Compound & Symmetry & Case & Theory & Remark & Result & measured \\
\hline
Y$_{2}$PdGa & P2$_{1}$/m, monoclinic & neutral Pd vacancy (V$_\text{Pd}$), 32-atom cell, chemical potentials of the pure elements & PET-OMat-S (machine-learned potential) & - & ΔE$_{f}$ 2.37 eV & - \\
copper(I) tetracyanoborate & P-43m, cubic & Cl substitutional on N (Cl$_\text{N}$), on 1 of 16 sublattice sites & DD-r2SCANH & - & computed maximum bandgap in the neighbourhood of the Fermi energy 4.973 eV; computed HOMO-LUMO gap 4.973 eV; total spin moment m$_{s}$ of the cell 2 μ_B; largest local spin magnetic moment μ$_{spin}$ 0.895 μ_B & - \\
Y$_{5}$PdIn$_{4}$ & P4/mmm, tetragonal & - & HSEsol & - & computed electronic band gap 0.00 eV & - \\
SrGeF & - & (11-20) film, about 8 Å thick (on the ordered crystal's own axes) & HSEsol & - & computed smallest direct gap 0.706 eV & - \\
Ti$_{2}$Ni$_{3}$Cu$_{3}$ & R32, rhombohedral & neutral B at an interstitial site (B$_\text{i}$), 32-atom host supercell & HISS & - & DOS near E$_{F}$ (about ±0.4 eV) 0.267 states/eV per atom & - \\
ScTe$_{3}$ & - & neutral Te vacancy (V$_\text{Te}$) (6-fold site) in a sheet, 32-atom host supercell & PBEsol & doubtful & WF 4.75 eV & - \\
V$_{2}$WRh (110) & P4/mmm, tetragonal & 6.4 Å thick layer & r2SCAN+SOC & - & DOS near E$_{F}$ (about ±0.2 eV) 1.178 states/eV per atom & - \\
Sc$_{4}$RhPd$_{2}$Ga & R-3m, rhombohedral & Al substitutional on Ga (Al$_\text{Ga}$), on 1 of 4 sublattice sites & r2SCAN+SOC & - & DOS near E$_{F}$ (about ±0.4 eV) 0.561 states/eV per atom & - \\
copper indium telluride & Pmn2$_{1}$, orthorhombic & - & HISS+SOC & - & computed electronic band gap 0.49 eV & CuInTe2 (I-42d): band gap = 0.95 eV \\
OsSi2 & Cmce & Ir substituting for Os (site 1 of 2), 1 in 16 & r2SCAN & - & unit-cell parameter a 10.20 Å; unit-cell parameter b 8.119 Å; lattice constant c 8.215 Å; average nearest-neighbor distance at the 8-coordinate dopant site 2.482 Å; relative variation of the volume per atom 0.309 % & - \\
Sc$_{7}$Co$_{2}$Se$_{2}$ & Imm2, orthorhombic & Bi substitutional on Sc (Bi$_\text{Sc}$) (next to 3 Se), on 1 of 21 sublattice sites & LDA & doubtful: it includes the strain energy of another functional's geometry & substitution energy 0.85 eV & - \\
Sn$_{3}$Si$_{11}$ & I-4m2, tetragonal & - & r2SCAN & - & unit-cell parameter a 4.004 Å; lattice constant c 39.99 Å & - \\
Cs$_{2}$Cd$_{2}$SPo$_{2}$ (010) & C2/m, monoclinic & 11.8 Å thick layer & HISS & - & E$_{vac}$ − E$_{VBM}$ 5.17 eV & - \\
Ti$_{4}$AuC$_{2}$As & P-6m2, hexagonal & neutral As antisite on the Au site (As$_\text{Au}$), 32-atom host supercell & OFR2 & - & DOS near E$_{F}$ (about ±0.4 eV) 0.629 states/eV per atom & - \\
SiSn & P3m1, trigonal & Bi substitutional on Sn (Bi$_\text{Sn}$) (site 1 of 4), on 1 of 16 sublattice sites & r2SCAN & - & computed HOMO-LUMO gap 0.000 eV & - \\
CdZn$_{2}$STe$_{2}$ (11-20) & P3m1, trigonal & 4.2 Å thick layer & r2SCAN & - & surface energy σ 0.28 J/m^2 & - \\
SrMoF$_{6}$ & P312, trigonal & Ba substitutional on Sr (Ba$_\text{Sr}$), on 1 of 6 sublattice sites & r2SCAN & - & total spin moment m$_{s}$ of the cell 12 μ_B; largest local spin magnetic moment μ$_{spin}$ 1.260 μ_B & - \\
GaAl$_{7}$As$_{4}$Sb$_{4}$ & R3m, rhombohedral & neutral As vacancy (V$_\text{As}$) (site 1 of 4), 48-atom host supercell & r2SCAN & - & avg. 1NN radial relaxation around the defect (+ outward, − inward) -0.152 Å; maximum atomic displacement in the host lattice 0.531 Å & - \\
BaMg & Pmma, orthorhombic & - & PET-OMat-S (machine-learned potential) & - & K$_{0}$ 13 GPa & - \\
ScSe$_{5}$ & Cmcm, orthorhombic & two-dimensional structure, number of layers: 2 & LDA & doubtful & cleavage energy E$_{cl}$ 0.17 J/m^2 & - \\
A-type samaria (0001) & - & 5.8 Å thick layer & PBEsol+SOC & - & surface energy σ 0.82 J/m^2 & - \\
V$_{2}$Co$_{3}$NiSi$_{6}$ & R3m, rhombohedral & neutral Co vacancy (Vac$_\text{Co}$) (site 3 of 3), 36-atom host supercell & HISS & - & DOS near E$_{F}$ (about ±0.4 eV) 0.231 states/eV per atom & - \\
RhAsS & Pca2$_{1}$, orthorhombic & Ni substitutional on Rh (Ni$_\text{Rh}$), on 1 of 8 sublattice sites & PBEsol & doubtful: the moment doesn't fit the electron count, so bands are partly filled on this k-mesh & computed maximum bandgap in the neighbourhood of the Fermi energy 0.635 eV; computed HOMO-LUMO gap 0.000 eV & undoped RhAsS (phase not stated): band gap = 1.2 eV \\
HfTiGe$_{2}$O$_{8}$ & Pm, monoclinic & - & HISS+SOC & - & computed maximum bandgap in the neighbourhood of the Fermi energy 4.553 eV; computed HOMO-LUMO gap 4.553 eV & - \\